According to PBEsol, CaYCo2Al (space group Imm2) has a cell volume per atom of 18 Å³/atom.
At the PBEsol level, La4PTe2S (space group P2/m, monoclinic) shows a cell volume per atom of 29 Å³/atom.
According to PBEsol, Ba2RuFeSe6 (barium ruthenium iron selenide) (space group Fm-3m, cubic) has a cell volume per atom of 24 Å³/atom.
According to PBEsol, BaPbSnO4 (space group Cmc21) has a cell volume per atom of 16 Å³/atom.
At the PBEsol level, CrSi (space group P21/c) shows a cell volume per atom of 12 Å³/atom. In experiments on CrSi (P213), the volume is 12.33 Å³/atom (diffraction).
According to rev-vdW-DF2, SnZnTe2 (space group P63mc) has a cell volume per atom of 34 Å³/atom.
At the EAM (force field) level, fluorite-type Al2Pt shows a cell volume per atom of 17 Å³/atom. Experimentally, it has a volume of 17.20 Å³/atom (diffraction).
According to r2SCAN, AlInBAs3 (space group P3m1, trigonal) (P3m1 ordering, 33% unlike pairs) has a cell volume per atom of 22 Å³/atom.
According to HSE06+D3, C4H6O2 (space group Fdd2, orthorhombic) (external pressure of 2 GPa) has a cell volume per atom of 8 Å³/atom.
At the HSE06 level, Ge2Bi2Te5 (space group Cm, monoclinic) shows a cell volume per atom of 33 Å³/atom.
At the r2SCAN level, Ti6Sc2N (titanium scandium nitride) (space group P-3m1, trigonal) shows a cell volume per atom of 17 Å³/atom.
At the r2SCAN level, MnTiVO4 (manganese titanium vanadium oxide) (space group Cm, monoclinic) shows a cell volume per atom of 11 Å³/atom.
At the r2SCAN level, Li2ZnSi (lithium zinc silicide) (space group F-43m, cubic) shows a cell volume per atom of 14 Å³/atom. In the lab, Li2ZnSi (P-3m1) shows a volume of 16.06 Å³/atom (diffraction).
At the rVV10 level, C14H10N4O4 (space group P-1) (at 0.5 GPa) shows a cell volume per atom of 10 Å³/atom. In the lab, C14H10N4O4 (P-1) at ambient pressure shows a volume of 10.53 Å³/atom (298 K, diffraction).
At the SCAN level, Ga4AlAs5 (gallium aluminum arsenide) (space group I-4, tetragonal) ((001)-plane biaxial strain: +0.5%) shows a cell volume per atom of 23 Å³/atom.
At the HSE06 level, AgLaKFrCl6 (space group F-43m, cubic) shows a cell volume per atom of 33 Å³/atom.
At the PBEsol level, CrFe2Si3 (chromium iron silicide) (space group Cmmm, orthorhombic) shows a cell volume per atom of 13 Å³/atom.
According to HSE06+D3, YZnPSe (space group R-3m) has a cell volume per atom of 23 Å³/atom.
According to PBEsol, the Ni-Pt-Au-Zn compound NiPtAuZn (space group P4/mmm, tetragonal) (ISPIN = 1) has a cell volume per atom of 14 Å³/atom.
At the PET-OMat-S+D3(BJ) (machine-learned potential) level, C14H8O2 (space group P2_1/c, monoclinic) (external pressure of 1 GPa) (remark: doubtful: it relaxed to a cell whose proportions differ from the given one's by over 8%) shows a cell volume per atom of 9 Å³/atom. As measured, C14H8O2 (P21/c) at ambient pressure has a volume of 10.00 Å³/atom (296 K, diffraction).
At the r²SCAN+rVV10 level, FeSiO3 (space group Pmma, orthorhombic) shows a cell volume per atom of 12 Å³/atom. When FeSiO3 (Pbca) is measured, the volume is 10.94 Å³/atom (297 K, diffraction).
At the r2SCAN level, HfZr3O8 (hafnium zirconium oxide) (space group I-42m, tetragonal) ((100)-plane biaxial strain: +1.5%) shows a cell volume per atom of 11 Å³/atom.
According to r²SCAN+D3(BJ)-ATM, C18H8N4O2 (space group C2/m, monoclinic) has a cell volume per atom of 10 Å³/atom. Experimentally, it has a volume of 10.04 Å³/atom (296 K, diffraction).
At the PBEsol level, CsGeO6Cl (space group P312, trigonal) (uniaxial strain ∥ [11-20]: +0.8%) shows a cell volume per atom of 15 Å³/atom.